First-principles data

CuIn$_3$As$_2$Se$_2$ in P$\bar{4}$m2 / SG4 / volume 26.1 Å³ per atom
Ni$_2$AuZn in I4/mmm, under biaxial strain of -1.5% in the (001) plane / r²SCAN / volume 12.8 Å³ per atom
C$_7$H$_7$IN$_2$Se in P$\bar{1}$, under 2 GPa pressure / r2SCAN+D3(BJ) / volume 11.3 Å³ per atom
Ti$_2$VMoC$_4$ in C2/m / PET-OMat-S (machine-learned potential) / volume 9.9 Å³ per atom
C6H7NTe3 in P21/m / r2SCAN+D3(BJ) / volume 14.7 Å³ per atom
Nb$_2$Rh$_2$GaBi in I$\bar{4}$2d / HSE12s / volume 18.8 Å³ per atom
WAs$_2$ in C2/m, under biaxial strain of -1.2% in the (100) plane / r²SCAN / volume 16.8 Å³ per atom
BiInO$_3$ in Pna2$_1$ / GGA-PBEsol / volume 14.0 Å³ per atom; vs experiment: volume 13.99 Å³/atom (diffraction)
Ca$_3$Ag$_3$BiP$_2$ in P$\bar{6}$ / MS2 / volume 21.9 Å³ per atom
Si$_7$C in Pm, under 7.5 GPa pressure / GFN1-xTB (tight binding) / volume 17.7 Å³ per atom
WNi$_8$ in I4/mmm / GGA-PBEsol / volume 10.9 Å³ per atom
Nb$_2$MoO$_8$ in Cmm2, under biaxial strain of +3% in the (001) plane / PET-OMAD-S (machine-learned potential) / volume 14.6 Å³ per atom
Ag3Al5 in Cm, +2% biaxial strain in the (001) plane / HSE / volume 16.8 Å³ per atom
Sc3Rh2Pt in P4/mmm / WC / volume 16.7 Å³ per atom
ScNi$_2$InN in P4/mmm / r²SCAN / volume 13.6 Å³ per atom
MgZrIrAl in F$\bar{4}$3m / HSEsol / volume 16.1 Å³ per atom
Ni$_3$Pd$_2$Cu in P$\bar{3}$m1, under 3 GPa pressure / vdW-DF-C09 / volume 12.0 Å³ per atom
Sb4Te3 in R-3m / optPBE-vdW / volume 33.9 Å³ per atom; vs experiment: volume 31.50 Å³/atom (293 K, diffraction)
C$_{10}$H$_6$Cl$_2$N$_2$S$_2$ in P$\bar{1}$ / r2SCAN+D3(BJ) / volume 12.3 Å³ per atom; vs experiment: volume 12.72 Å³/atom (153 K, diffraction)
MgHgTe$_2$ in Aem2 / SevenNet-0 (machine-learned potential) / volume 35.7 Å³ per atom
Ga$_4$B$_2$P$_5$Sb in P3m1 / r²SCAN / volume 18.5 Å³ per atom
CuIn2Bi in R3m, at 1.5 GPa / WC / volume 23.9 Å³ per atom
Sc$_2$STe$_2$ in R$\bar{3}$m, under biaxial strain of +1.6% in the (0001) plane / rev-vdW-DF2 / volume 25.8 Å³ per atom
C$_2$N$_2$Te$_3$ in Pnma / r2SCAN+D3(BJ) / volume 25.6 Å³ per atom